With DFT-r2SCAN, we obtain for trigonal CaYSi$_{4}$ [No. 164] a ΔE$_{f}$ of -0.45 eV/atom.
Calculations on orthorhombic (HBr)(HI)$_{2}$ [No. 36] with r²SCAN+rVV10 yield a volume of 25.9 Å³ per atom.
With DFT-r2SCAN, we obtain for LiGaSi$_{2}$O$_{6}$ clinopyroxene [No. 15] a ΔE$_{f}$ of -2.71 eV/atom.
With a learned potential, at 300 K with vibrations, on a structure that the potential relaxed and DFT didn't, we obtain for BeB2C2 [Pmmn] a MLIP atomic volume at 300 K with phonon contributions of 7.82 Å³ per atom.
With r²SCAN+rVV10, we obtain for tetragonal Tl$_{2}$BeSiTe$_{4}$ [No. 121] a volume of 29.2 Å³ per atom.
With r²SCAN, from the optical spectrum, we obtain for hexagonal KTl$_{3}$ [No. 194] a Drude plasma frequency of 4.65 eV.
Calculations on orthorhombic CsNaLi$_{3}$Cl$_{5}$ [No. 26] with DFT-r2SCAN yield a ΔE$_{f}$ of -2.09 eV/atom.
With r²SCAN+rVV10, we obtain for tetragonal Sr(BF$_{4}$)$_{2}$ [No. 87] (remark: without LO-TO splitting) a top zone-centre optical mode of 1060 1/cm.
Calculations on Tl2ThSn2Te5 [C2/m] with r²SCAN+rVV10 yield a volume of 34.9 Å³ per atom.
Calculations on orthorhombic Sr$_{2}$Mg$_{3}$Ga$_{5}$ [No. 21] with DFT-r2SCAN yield a ΔE$_{f}$ of -0.43 eV/atom.
Calculations on hexagonal ZrRuSi [No. 189] (wavelength: 633, thickness: 10) with r²SCAN, from the optical spectrum yield a Drude plasma frequency of 4.05 eV.
With DFT-r2SCAN, we obtain for rhombohedral YBiO$_{2}$Br$_{2}$ [No. 160] a ΔE$_{f}$ of -2.16 eV/atom.
Calculations on rhombohedral Ca$_{3}$B$_{2}$N$_{4}$ [No. 166] with r²SCAN, of the electrons alone, at long wavelengths yield a refractive index n of 1.992 and a Δn of 0.053.
Calculations on tetragonal Li$_{3}$UO$_{4}$ [No. 139] with DFT-HSE06 yield a total magnetic moment per atom of 0.00 Bohr magnetons per atom.
Calculations on orthorhombic ZrCrB$_{4}$ [No. 65] with DFT (LDA) yield a TDDFT absorption depth at 30.4 nm of 12.2 nm, a TDDFT absorption depth at 58.4 nm of 8.1 nm, a TD-DFT reflectivity R at λ = 30.4 nm of 2.95 % and a TD-DFT reflectivity R at λ = 58.4 nm of 31.3 %.
Calculations on rhombohedral KNa(IO$_{3}$)$_{2}$ [No. 146] with DFT-r2SCAN yield a volume of 17.0 Å³ per atom.
With DFT-r2SCAN, we obtain for monoclinic AgBiS$_{2}$ [No. 15] an ε$_{∞}$ of 11.68, a min. optical phonon freq. (Γ point) of 14 1/cm, an ω$_{max}$(Γ) with LO–TO splitting of 276 1/cm and a mean infrared-active phonon frequency of 17 1/cm.
With DFT-r2SCAN, we obtain for tetragonal LaAgSe$_{2}$ [No. 113] an effective mass of electrons of 0.32 m0.
When Ag2Te (P21/c) is measured, the band gap is 0.06 eV. With DFT-r2SCAN, we obtain for hessite (Ag$_{2}$Te) a calculated band gap of 0.00 eV.
With DFT-r2SCAN, we obtain for Ni2Si3 [P-3m1] a volume of 12.4 Å³ per atom.
In the lab, BiPdTe (P213) shows a density of 10 g/cm³ (michenerite, calculated from X-ray cell). Calculations on michenerite (BiPdTe) with r²SCAN+rVV10 yield a ρ of 9.84 g cm⁻³, an energy above the convex hull of competing phases of -38 meV per atom, a cohesive energy per atom of 3.53 eV/atom and a DOS(E$_{F}$) of 0.46 per eV per atom.
With a learned potential, harmonic, on a structure that the potential relaxed and DFT didn't, we obtain for orthorhombic SrCaPb [No. 62] (element: Sr) a minimum optical mode frequency at Γ from a machine-learning force field (MLFF, imaginary modes negative) of 40 1/cm, a maximum phonon frequency at Γ from a machine-learned interatomic potential (no NAC) of 190 1/cm, a MLIP-predicted frequency of the softest cell-doubling mode (negative for an unstable mode) of 18 1/cm and a highest phonon wavenumber calculated with a machine-learning force field of 190 1/cm.
With DFT-r2SCAN, we obtain for tetragonal NaLi$_{3}$SiO$_{4}$ [No. 77] a ρ of 2.47 g cm⁻³, an energy above the convex hull of competing phases of 10 meV per atom and a cohesive energy per atom of 4.93 eV/atom.
Calculations on VMoS3 [P21/m] with DFT-r2SCAN yield a ρ of 4.81 g cm⁻³, a cohesive energy per atom of 4.88 eV/atom and a DOS(E$_{F}$) of 0.276 per eV per atom.
Calculations on BaLa12Ru4 [Im-3] with a learned potential, at 300 K with vibrations, on a structure that the potential relaxed and DFT didn't yield a MLIP atomic volume at 300 K with phonon contributions of 35.06 Å³ per atom.
Experiment gives HgIn (R-3m) a band gap of 0 eV (a metal, no gap). With DFT-PBE, we obtain for tetragonal HgIn [No. 123] a calculated band gap of 0.00 eV.
Calculations on rhombohedral NaScS$_{2}$ [No. 166] (carriers: holes) with PBEsol, with HSE06's band energies yield a hole mobility μ$_{h}$ along the most favorable axis, calculated with full matrix elements of 48 cm²/Vs, a μ$_{p}$ in the basal plane of a uniaxial (tetragonal, trigonal or hexagonal) crystal of 48 cm²/Vs, a c-axis hole mobility (tetragonal, trigonal or hexagonal crystal) of 8 cm²/Vs, a p-type weighted mobility μ$_{p}$(m$_{d}$*/m$_{0}$)^(3/2) of 34 cm²/Vs, a hole momentum relaxation time of 16 fs and a thermopower magnitude at a hole density of 10¹⁸ cm⁻³ from the same model of 460 μV K⁻¹.
With DFT-r2SCAN, we obtain for orthorhombic Sr$_{3}$InAs$_{3}$ [No. 62] a ρ of 4.80 g cm⁻³, an energy above the convex hull of competing phases of -29 meV per atom and a cohesive energy per atom of 3.55 eV/atom.
Calculations on tetragonal Mg$_{2}$RuH$_{2}$ [No. 139] with DFT-r2SCAN yield a ΔE$_{f}$ of -0.28 eV/atom.
With r²SCAN's bands with HSE06's correction to the gap (with spin-orbit coupling), we obtain for cubic KBaP [No. 216] (temperature: 300, doping: 20) a calculated bandgap including spin-orbit coupling (negative if the bands overlap) of 1.78 eV.
With r²SCAN+rVV10, we obtain for Ta2S [P4/nmm] a ħω_p (largest principal component) of 3.81 eV and a ħω_p,max − ħω_p,min of 1.19 eV.
With r²SCAN with the coupling to phonons, we obtain for tetragonal Sr$_{3}$Hg$_{2}$ [No. 127] a r2SCAN Sommerfeld coefficient of 13.13 mJ/(mol K²).